DFT results

Crystal	Symmetry	System	lab value	Functional	Remark	Result
CuNb2Se6	C2/m	two-dimensional structure, layer count 2	-	optB88-vdW	-	electron work function 5.21 eV
Cu3AsS4	P-43m	Be(As), 1 of 4 replaced	-	HSE	-	density of electronic states g(E) within roughly 0.4 eV on either side of the Fermi level 0.368 states/eV per atom
Ba3Sr3Ta2N6	Pm	-	-	r²SCAN	-	conduction-band effective mass 0.77 m0
ZrNiCuAl (11-20) surface	P-6m2	thickness t = 8.3 Å	-	optPBE-vdW	doubtful: it includes the strain energy of another functional's geometry	specific surface energy 1.92 J m⁻²
CoNiCu4	Cm	-	-	GGA-PBEsol	-	density of electronic states g(E) within roughly 0.2 eV on either side of the Fermi level 0.840 states/eV per atom; spin polarization near E_F -51.34 %; polycrystalline shear modulus in the Voigt-Reuss-Hill approximation 68.02 GPa; Hill Young's modulus E_H 181.9 GPa; largest local spin magnetic moment μ_spin 1.526 μ_B; Poisson's ratio (Hill) 0.337
GaSF	Pnnm	two-dimensional structure, 1L	-	r²SCAN	-	VBM depth below vacuum 8.91 eV
ZrPt6Ag	P4/mmm	-	-	GGA-PBEsol	-	density of electronic states g(E) within roughly 0.4 eV on either side of the Fermi level 0.787 states/eV per atom
CaTi2O4	Cmcm	Ba(Ca), 1 of 6 replaced	-	r²SCAN	-	density of electronic states g(E) within roughly 0.4 eV on either side of the Fermi level 0.405 states/eV per atom
K8Na3Tl13	R-3m	v(K)^0 (16-fold site), pure-element reservoirs, 24-atom supercell	-	HSE	doubtful: it includes the strain energy of another functional's geometry	ΔE_f 0.94 eV
ZnAg2SiS4	Fmm2	-	ZnAg2SiS4 (monoclinic, Pc): band gap 3.28 eV (direct)	B1WC	-	calculated energy band gap 2.24 eV
Pb2MgGeSe4	Pmm2	-	-	MN15	-	calculated energy band gap 1.92 eV
LaRh2P2	P4/nmm	v(Rh)^0 (5-fold site), pure-element reservoirs, 40-atom supercell	-	HSE	doubtful: it includes the strain energy of another functional's geometry	ΔE_f 2.90 eV
beta-MgMoO4	C2/m	Ag substituting for Mo (site 1 of 2), 1 in 4	MgMoO4 (C2/m): optical gap 4.97 eV (the energy at which the edge's Urbach tails converge, from 100 to 500 K, by optical absorption, on a single crystal)	DD-RSH-CAM	-	calculated widest DOS gap near the Fermi level E_F 4.296 eV; calculated E_LUMO − E_HOMO 4.296 eV; total magnetic moment per cell 3 μ_B; largest local spin magnetic moment μ_spin 0.858 μ_B
FeCo3 (100) surface	I4/mmm	thickness t = 3.5 Å	-	r²SCAN	-	density of electronic states g(E) within roughly 0.2 eV on either side of the Fermi level 0.744 states/eV per atom; spin polarization near E_F -48.07 %; largest local spin magnetic moment μ_spin 3.191 μ_B
SrZn3Ga	I4mm	v(Zn)^0 (5-fold site), pure-element reservoirs, 25-atom supercell	-	HSE	doubtful: it includes the strain energy of another functional's geometry	ΔE_f 0.90 eV
YWO4 (010) surface	Cmmm	thickness t = 13.8 Å	-	DFT-LDA	doubtful: it includes the strain energy of another functional's geometry	specific surface energy 0.85 J m⁻²